compound  space group  case  observed  method  remark  result
Al12WNbTa2  Pmmm, #47  -  -  PET-MAD-S 1.6 (machine-learned potential)  -  min. optical phonon freq. at Γ (imag. as negative) 103.1 cm-1
cubic cadmium(II) telluride  -  -  -  DFT-LDA  -  relative energy (rocksalt phase = 0) -14.01 meV per atom
Zn3SSe2  P3m1, #156  -  -  DFT-LDA  -  average volume per atom 21 Å^3/atom
HfNF  F-43m, #216  -  -  GW (G0W0 from LDA)  doubtful: the step to a band edge, which was taken from another method's bands, may not hold here  calculated band-gap energy 5.5 eV
CdMnTe2  P-3m1, #164  -  CdMnTe2 (alloy, F-43m): band gap = 2.2 eV (293 K, optical absorption edge)  r2SCAN meta-GGA  -  calculated band-gap energy 0.0 eV
Al3InZn2O8  Cm, #8  -  -  optB88-vdW  doubtful  orientationally averaged effective hole mass (harmonic average) 2.460 mₑ
InLiSeTe  I2_12_12_1, #24  -  -  HSE06@PBE  -  calculated smallest direct gap 2.101 eV
TiSiO4  Cmmm  -  -  DFT-LDA  -  average volume per atom 9 Å^3/atom
WNbSSe3  P3m1, #156  biaxial ε∥ = +1%, (0001) plane  -  r2SCAN+D3(BJ)  -  lattice constant a 3.381 Å; unit cell dimension c 12.70 Å; mass per unit volume 7.210 g/cm3; mean nearest-neighbour (NN) spacing 2.527 Å; minimum distance from Nb to its nearest neighbors 2.465 Å; longest Nb–X distance (X = first-shell neighbor) 2.596 Å
NbZrPbBaO6  F-43m, #216  -  -  AM05  -  near-Fermi-level density of states (DOS, window half-width ≈ 0.2 eV) 0.311 states/eV per atom
Ti3SrBa2O9  Cmmm, #65  P = 16 GPa  -  PBE+U  doubtful  orientationally averaged effective hole mass (harmonic average) 1.056 mₑ
Heusler InPd2Sc  Fm-3m, #225  -  -  DFT (PBE)  -  mass per unit volume 8.653 g/cm3; mean nearest-neighbour (NN) spacing 2.853 Å; lattice constant a 6.589 Å; Pd-site bond length averaged over the 8 nearest neighbours 2.853 Å
ordered In0.5Al0.5N  P3m1, #156  P = 3 GPa  In0.5Al0.5N (alloy, wurtzite, P63mc): optical gap = 2.56 eV (film, sputtered on sapphire, degenerate n-type 10^20-10^21 cm-3, Burstein-Moss shifted)  GW (G0W0 from PBE)  -  calculated band-gap energy 1.8 eV
monoclinic ZrO2  P21/c  -1.5% biaxial strain in the (010) plane  -  DFT-LDA  -  orientationally averaged effective hole mass (harmonic average) 1.317 mₑ; strain energy per atom 4.035 meV per atom; half-trace of the in-plane stress tensor (compression negative) -3.708 GPa
ordered Ga0.25Al0.75N  Pm, #6  -  -  DFT (PBEsol)  -  minimum distance from N to its nearest neighbors 1.881 Å; longest N–X distance (X = first-shell neighbor) 1.958 Å
8H-ZnS  P63mc  -  ZnS (phase not stated): hole mass = 0.57 m_e (average weighted mass)  r2SCAN meta-GGA  -  orientationally averaged effective hole mass (harmonic average) 0.439 mₑ
Pb2ZrTiO6  P4mm  P4mm order with 67% unlike pairs  -  r2SCAN+rVV10  -  energy relative to the ordered I4mm structure -8.034 meV per atom
PbSi  Fm-3m, #225  -  -  DFT (PBEsol)  doubtful: it includes the strain energy of another functional's geometry  ΔE (vs. I-4m2 phase) -11.78 meV per atom
Sn3ZrC4  P-43m, #215  uniaxial strain ε = +0.5% along [001]  -  RPBE  -  conduction-band effective mass 0.39 mₑ
Li3K3PAs  R3m, #160  -  -  DFT (PBEsol)  -  min. optical phonon freq. at Γ (imag. as negative) 62.29 cm-1
Cu4NbTi  Amm2, #38  biaxial ε∥ = -1%, (001) plane  -  r2SCAN meta-GGA  -  near-Fermi-level density of states (DOS, window half-width ≈ 0.2 eV) 0.530 states/eV per atom; strain energy per atom 1.947 meV per atom; half-trace of the in-plane stress tensor (compression negative) -2.121 GPa
Mn4Te3Se  R-3m  -  -  DFT (PBEsol)  doubtful: the gap is so narrow that the bands may be inverted  conduction-band effective mass 0.58 mₑ
MoCs3F6  Fm-3m, #225  P = 15 GPa  -  DFT (PBEsol)  -  largest atomic spin magnetic moment 2.460 μ_B
Ga2GeSiO7  Cm, #8  -  -  DFT (PBEsol)  -  conduction-band effective mass 0.32 mₑ